Simulation summary

intermetallic Cu4LiAl (C2/m, No. 12) (+2% strain applied along the [001] axis) was studied in r²SCAN, where its average volume per atom equals 12 Å3/atom.
LaAg5Se4 (C2/m) (+1.6% biaxial strain in the (100) plane) was studied in r²SCAN, where its average volume per atom equals 25 Å3/atom.
Within PBEsol, intermetallic Nb8Re (I4/mmm, No. 139) is found to have an average volume per atom of 17 Å3/atom.
Within PBEsol, Ruddlesden–Popper Sr4V3O10 (remark: not the ground state; doubtful) is found to have an average volume per atom of 12 Å3/atom.
Ca3SiO (Imma) (-1% uniaxial strain along [100]) was studied in MACE-MPA-0+D3(BJ) (machine-learned potential), where its average volume per atom equals 21 Å3/atom. Experimentally, unstrained Ca3SiO (Pnma) has a volume of 20.98 Å³/atom (diffraction).
Within PET-OMat-S (machine-learned potential), La4NiPdN4 (lanthanum nickel palladium nitride) (Cmmm, No. 65) is found to have an average volume per atom of 18 Å3/atom.
Within vdW-DF-cx, Sn2SeTe (Pmn2_1, No. 31) is found to have an average volume per atom of 30 Å3/atom.
NbTiSn2Se8 (niobium titanium tin selenide) (C2/m, No. 12) was studied in PET-OMat-S (machine-learned potential), where its average volume per atom equals 26 Å3/atom.
LaNiO3 (lanthanum nickel oxide) (Imma, No. 74) was studied in PBEsol, where its average volume per atom equals 11 Å3/atom. In experiments on LaNiO3 (R-3c), the volume is 11.25 Å³/atom (diffraction).
Within PET-OMat-S (machine-learned potential), intermetallic TiCoNiAl (F-43m, No. 216) is found to have an average volume per atom of 13 Å3/atom.
HfV8Mo2W (P3m1) (at 10 GPa) was studied in MACE-MPA-0 (machine-learned potential), where its average volume per atom equals 14 Å3/atom.
Zr3S2Se2Te2 (P3m1, No. 156) was studied in r2SCAN+D3(BJ), where its average volume per atom equals 26 Å3/atom.
LiCa2AlSe4 (I-4) was studied in rSCAN, where its average volume per atom equals 29 Å3/atom.
Hg3Zn2S5 (I-4m2) was studied in LDA, where its average volume per atom equals 22 Å3/atom.
Within r²SCAN, RbKLiSb (P-6m2) is found to have an average volume per atom of 36 Å3/atom.
Within PET-OMAD-S (machine-learned potential), Ag15P4S16Cl3 (I-43d, No. 220) ((110)-plane biaxial strain: +3%) (remark: doubtful: the cells may differ in a second way, such as a distortion that only some of them made, so their differences needn't come from the stated change) is found to have an average volume per atom of 21 Å3/atom. In experiments on unstrained Ag15P4S16Cl3 (I-43d), the volume is 21.49 Å³/atom (diffraction).